Simulation summary

| crystal | symmetry | system | method | remark | result | observed |
|---|---|---|---|---|---|---|
| Ag$_{3}$Zn$_{6}$Ga$_{2}$BO$_{12}$ | I222 | +1.5% biaxial strain in the (010) plane | HSE06 | - | calculated direct band gap 1.692 eV | - |
| PtCuAl | Imma | - | PBEsol | - | density of electronic states g(E) within roughly 0.2 eV on either side of the Fermi level 0.374 states/eV per atom | - |
| Ba$_{2}$La$_{2}$O$_{5}$ | P2$_{1}$/c | +1.5% biaxial strain in the (001) plane | GW (G₀W₀@PBEsol) | - | calculated direct band gap 5.459 eV | - |
| IrPd2 | I4/mmm | at 4 GPa | r2SCAN | - | a-axis lattice constant 2.742 Å; unit-cell parameter c 11.54 Å; mass per unit volume 15.50 g/cm^3; mean nearest-neighbor separation 2.708 Å; shortest Ir nearest-neighbour distance 2.708 Å; distance from iridium to the furthest atom in its first coordination sphere 2.742 Å | - |
| Ta$_{2}$Ag$_{2}$C | R-3m | - | BEEF-vdW | - | E$_{form}$ -0.17 eV/atom | - |
| Mg5CuIn | P4/mmm | - | PBEsol | - | E$_{form}$ -0.07 eV/atom | - |
| 1T-ZrSe2 | P-3m1 | - | rev-vdW-DF2 | - | calculated energy gap 0.16 eV | band gap = 1.18 eV |
| HfRh4In2Si | P4/mmm | +2% biaxial strain in the (001) plane | HSEsol | - | density of electronic states g(E) within roughly 0.2 eV on either side of the Fermi level 0.415 states/eV per atom; average in-plane stress (tensile positive) 5.110 GPa | - |
| Lu$_{4}$ScTl$_{5}$ | P4/mmm | - | PBEsol | - | average volume per atom 24.2 Å³/atom | - |
| Sr2MgO2I2 | C2/m | - | MACE-MPA-0 (machine-learned potential) | without LO-TO splitting | ω$_{max}$(Γ) 621 1/cm | - |
| lead iodide (PbI$_{2}$) | - | free-standing 2D crystal, +0.5% biaxial strain in its plane | HSE06@PBE | - | calculated energy gap 3.18 eV | - |
| C$_{4}$F$_{6}$ | R-3m | +1% biaxial strain in the (0001) plane | PBEsol+D3(BJ) | - | minimum optical phonon frequency ω$_{min}$ at the Γ point (imaginary modes negative) -72.54 1/cm | - |
| Sr$_{6}$AlGaO$_{2}$ | P4/mmm | P4/mmm order with 33% unlike pairs | LDA | - | calculated energy gap 0.00 eV | - |
| MnNi$_{5}$Al | P4/mmm | - | r2SCAN | not the ground state; doubtful | average volume per atom 12.1 Å³/atom | - |
| NaCuIn$_{2}$Se$_{4}$ | Ama2 | - | SevenNet-0+D3(BJ) (machine-learned potential) | - | highest zone-center phonon frequency of the computed cell 250.1 1/cm; relative energy vs. I-42m ordering 45.88 meV/atom | - |
| CH3GeNO | Pnma | - | HSE06+BSE | - | binding energy of the lowest zero-momentum exciton 2.338 eV; E$_{opt}$ (first bright exciton) 4.662 eV; n(589 nm) with excitonic effects 1.742 | - |
| AlB$_{2}$N$_{3}$ | Cm | at 4.5 GPa | r2SCAN+rVV10 | doubtful | directionally averaged hole effective mass (harmonic mean) 1.065 m_0 | - |
| Y4CoNi3Sn2 | Cm | - | HSE06 | - | density of electronic states g(E) within roughly 0.2 eV on either side of the Fermi level 0.402 states/eV per atom | - |
| Co$_{4}$Ag$_{3}$ | R-3m | +0.75% uniaxial strain along [11-20] | EAM (force field) | - | average volume per atom 13.9 Å³/atom | - |
| Ba$_{2}$ZrPbO$_{6}$ | P4/mmm | - | MACE-MPA-0 (machine-learned potential) | without LO-TO splitting | ω$_{max}$(Γ) 634 1/cm | - |
| TaIrNi$_{2}$ | P4/mmm | - | HSE06 | - | Θ$_{D}$ (elastic) 410.2 K | - |
| monoclinic VPtSe3Te | Cm | +3% biaxial strain parallel to (100) | rev-vdW-DF2 | - | average volume per atom 22.2 Å³/atom | - |
| Si$_{3}$GeC$_{6}$ | Cm | -1.2% uniaxial strain along [100] | HSE06 | - | calculated energy gap 1.25 eV | - |
| Al$_{6}$C$_{3}$N$_{2}$ | R-3m | -1% uniaxial strain along [1-100] | HSE06 | - | calculated energy gap 0.19 eV | - |